{"formula": "In4SnSb2Se", "sg": "I-42m", "xc": "r2SCAN+rVV10", "net moment [μB/atom]": 0.00}
{"formula": "B2 Co3", "sg": "P4/mbm", "xc": "Meep, on r2SCAN", "wire-grid extinction ratio at 248 nm [dB]": 32.2, "wire-grid transmittance at 248 nm [%]": 44}
{"formula": "Sr2Rh3Ga", "sg": "R-3m", "xc": "r2SCAN", "energy of formation [eV/atom]": -0.49}
{"formula": "In4 Li1 Zr3", "sg": "P4/mmm", "xc": "PBEsol", "energy of formation [eV/atom]": -0.38}
{"formula": "Br4 Ca1", "sg": "C2/m", "case": "(001) facet", "xc": "r2SCAN", "surface energy [J/m2]": 0.04}
{"formula": "Nd3 P1 S2", "sg": "Immm", "xc": "Meep, on r2SCAN", "wire grid's extinction ratio at 365 nm [dB]": 10.8, "wire grid's transmittance at 365 nm [%]": 75}
{"formula": "Ca1 Ir2 Si2", "sg": "I4/mmm", "xc": "r2SCAN", "bulk modulus [GPa]": 152}
{"formula": "PbSe2", "sg": "Fd-3m", "case": "(311) surface", "xc": "r2SCAN", "surface energy [J/m2]": 0.03}
{"formula": "OsSe2", "sg": "Pa-3", "xc": "r2SCAN", "energy of formation [eV/atom]": -0.27, "lab value": "formation enthalpy -0.4698 eV/atom (powder, 298 K, torsion effusion decomposition pressures)"}
{"formula": "N1 Ni2", "sg": "P4/mmm", "xc": "r2SCAN", "energy of formation [eV/atom]": 0.09}
{"formula": "F6 Mn1 Sn1", "sg": "R-3", "case": "temperature: 300", "xc": "Boltzmann equation in r2SCAN", "mean width of the phonons, as a share of their frequency, at 300 K by the Boltzmann equation in r2SCAN [%]": 3.91, "share of the lattice thermal conductivity that is tunnelling between modes at 300 K by the Boltzmann equation in r2SCAN [%]": 10.17}
{"formula": "Rh6Sn4B", "sg": "P63/mmc", "xc": "r2SCAN, for the best-conducting or the mean polarisation", "remark": "above a zero of ε1 at 0.40 eV that is too damped to count", "energy of the lowest plasmon for the best-conducting or the mean polarisation [eV]": 15.83}